DFT results

rev-vdW-DF2 run on alpha-platinum dioxide (P-3m1) finished: average volume per atom = 11.8 Å^3/atom
r²SCAN+U run on monoclinic Bi4 Ni2 O9 (P2_1/c) finished: average volume per atom = 12.9 Å^3/atom
DFT (r2SCAN) run on monoclinic Cu2 Ge1 Hg1 S3 Se1 (Cm) finished: average volume per atom = 20.7 Å^3/atom
r²SCAN+rVV10 run on tetragonal Sc1 Te4 (P4/mcc) finished: average volume per atom = 31.2 Å^3/atom
DFT (r2SCAN) run on ZnSc9N10 (R3m) finished: average volume per atom = 11.5 Å^3/atom
DFT-PBEsol run on ScTi2Os3 (P4/mmm) finished: average volume per atom = 14.9 Å^3/atom
r²SCAN+rVV10 run on tetragonal Cd1 Ge1 Hg1 S4 (I-4) finished: average volume per atom = 23.2 Å^3/atom
hybrid DFT (HSE06) run on MgZnO2 (Pna21) finished: average volume per atom = 11.9 Å^3/atom
r²SCAN+rVV10 run on triclinic NH4Al6(C3H6ON5)F20·H2O (P1) finished: average volume per atom = 9.3 Å^3/atom
DFT (r2SCAN) run on rhombohedral Mg5 O4 Si1 (R-3m) finished: average volume per atom = 10.8 Å^3/atom
DFT (r2SCAN) run on tetragonal H2 Ni3 Se1 (P4/nmm) finished: average volume per atom = 10.3 Å^3/atom
r²SCAN+rVV10 run on RbBaP (P4/nmm) finished: average volume per atom = 40.5 Å^3/atom
DFT (r2SCAN) run on TaC (P63/mmc) finished: average volume per atom = 11.1 Å^3/atom [expt.: TaC (Fm-3m): volume 11.04 Å³/atom (diffraction)]
DFT (r2SCAN) run on tetragonal Al5 Ga1 Sc2 (P4/mmm) finished: average volume per atom = 16.9 Å^3/atom
r²SCAN+rVV10 run on monoclinic bismuth (C2/m) finished: average volume per atom = 33.2 Å^3/atom [expt.: Bi (R-3m): volume 35.38 Å³/atom (diffraction)]
DFT (r2SCAN) run on monoclinic Ge1 Li1 Mg2 P3 (Cc) finished: average volume per atom = 20.6 Å^3/atom